DFT results

formula & space group & system & functional & remark & mean atomic volume [Å³/atom] & observed \\
\hline
RbCrSnSe4 & P1 & P1 order with 67% unlike pairs & DFT (PBEsol) & - & 28.7 & - \\
InAl3S4 & P6_3mc, no. 186 & - & rev-vdW-DF2 & - & 22.8 & - \\
LiNCO & R-3, no. 148 & - & r2SCAN meta-GGA & - & 12.9 & - \\
PbCu2O3 & Pmmn, no. 59 & - & MACE-MPA-0 (machine-learned potential) & doubtful: it relaxed to a cell whose proportions differ from the given one's by over 8% & 15.7 & - \\
Pb4S3Te & Amm2, no. 38 & - & PET-MAD-S 1.6 (machine-learned potential) & - & 29.2 & - \\
Hf5Pd2 & I4/mmm, no. 139 & - & r2SCAN meta-GGA & - & 20.0 & - \\
HfWV2Si4 & Pmm2 & - & MS-B86bl & - & 14.6 & - \\
RuCo2Ni & Cm, no. 8 & +1.5% equibiaxial strain in (010) & DFT (PBEsol) & - & 11.3 & - \\
NiAs-type VS & P63/mmc & - & HSE06 hybrid DFT & - & 12.9 & volume = 14.21 Å³/atom (diffraction) \\
AuAgPd2In2 & P3m1 & - & r2SCAN meta-GGA & - & 17.5 & - \\
Mn2RuZnC & P4/mmm, no. 123 & - & PET-OMat-S (machine-learned potential) & not the ground state & 12.1 & - \\
wurtz-stannite MgCu2SiS4 & - & -0.75% equibiaxial strain in (100) & MACE-MPA-0+D3(BJ) (machine-learned potential) & - & 18.2 & unstrained MgCu2SiS4 (Pmn21): volume = 18.83 Å³/atom (293 K, diffraction) \\
TaSn3S6Se2 & Pm & - & rev-vdW-DF2 & - & 23.6 & - \\
Ga3PAsSb & P3m1, no. 156 & P3m1 configuration, 25% heteroatomic pairs & r2SCAN meta-GGA & - & 23.9 & - \\
PbGe7 & P-4m2, no. 115 & - & GFN1-xTB (tight binding) & - & 26.2 & - \\
CuAg5 & Cmmm, no. 65 & -1.5% equibiaxial strain in (001) & DFT (PBEsol) & - & 15.7 & - \\
Ag2PdAuSn2 & P4/nmm, no. 129 & - & DFT (PBEsol) & - & 18.9 & - \\
Ag2SnTe3 & Cmc2_1, no. 36 & - & DFT (PBEsol) & - & 32.4 & - \\
InAl3N2As2 & Cmm2, no. 35 & - & r2SCAN meta-GGA & doubtful: it relaxed to a cell whose proportions differ from the given one's by over 8% & 16.9 & - \\
BaZrPb2O6 & P4mm, no. 99 & - & MACE-MPA-0 (machine-learned potential) & - & 15.9 & - \\
Au2SnBi & P3m1, no. 156 & - & r2SCAN meta-GGA & - & 24.5 & - \\
Ge2Si11C & Imm2, no. 44 & at a pressure of 6 GPa & r2SCAN meta-GGA & - & 17.8 & - \\
CsCl-type CuZr & - & under uniaxial strain of +1.5% in the [111] direction & MACE-MPA-0 (machine-learned potential) & - & 17.6 & - \\
WSSe & P-6m2, no. 187 & -1% equibiaxial strain in (0001) & GFN1-xTB (tight binding) & doubtful: it relaxed to a cell whose proportions differ from the given one's by over 8% & 17.5 & - \\